Formula, Space group, experiment, Theory, Remark, Result
trigonal cesium nonachlorodibismuthate, -, -, GGA-PBE, -, volume 37 Å³ per atom
WRe3N4Cl8, C2, -, r2SCAN+U+rVV10, -, density 5.76 g/cm³; energy above competing phases 167 meV/atom
Mn2GeO6, P-31m, -, r²SCAN, -, magnetic moment 0.0 μB per atom
Li5V3Te7O30, P1, -, r2SCAN+U, -, calculated band gap 0.8 eV
cubic perovskite rubidium lead trichloride, -, -, HSE, -, calculated least direct gap 2.83 eV; density 3.61 g/cm³; energy above competing phases 40 meV/atom
GaV2O4, I41md, -, r2SCAN+U, -, calculated band gap 0.5 eV
Sr2Ag2InH4, Immm, -, r²SCAN, -, volume 18 Å³ per atom
BaTc2Ge2, I4/mmm, -, r²SCAN, -, largest atomic moment 1.21 μB; magnetisation 0.00 T; size of the spin polarisation at Fermi level 0.0 %; lead of parallel spins over the best other order -14 meV per magnetic atom
Sb2TeI, R-3m, -, r2SCAN+rVV10, -, volume 36 Å³ per atom
manganese dioxide, C2/m, "MnO2 (pyrolusite, P42/mnm): density = 5.026 g/cm³ (given as specific gravity)", r2SCAN+U, -, density 3.22 g/cm³; energy above competing phases 51 meV/atom
K2HgSnSe4, I-42m, -, "a Pourbaix diagram (r2SCAN+rVV10, with tabulated energies of ions and oxides)", -, "largest share of its atoms other than O and H that dissolve or leave as gas at pH 7 from −0.7 to 0.7 V 88 %; volume of the solids with oxygen that it turns into where it is least stable at pH 7 from −0.7 to 0.7 V, over its own 0.2; largest driving force to decompose in water at pH 7 from −0.7 to 0.7 V 0.70 eV per atom"
Mg2SbI, P-3m1, -, r2SCAN+rVV10, -, volume 30 Å³ per atom
Cr2VO6, Cmcm, -, r2SCAN+U, -, density 4.06 g/cm³; energy above competing phases 41 meV/atom
Sr3Fe2O5Br2, I4/mmm, -, r2SCAN+rVV10, -, formation energy -2.5 eV per atom
Mn2Ni4GaSi, R-3m, -, r²SCAN, -, largest atomic moment 3.59 μB; magnetisation 1.11 T; size of the spin polarisation at Fermi level 35 %; lead of parallel spins over the best other order 83 meV per magnetic atom
DyMn6Ge6, P6/mmm, "ordered moment = 9 μB (for Dy, 2 K, neutron diffraction)", r²SCAN, 4f moments left out, largest atomic moment 2.45 μB; magnetisation 0.00 T; size of the spin polarisation at Fermi level 0.0 %; lead of parallel spins over the best other order -18 meV per magnetic atom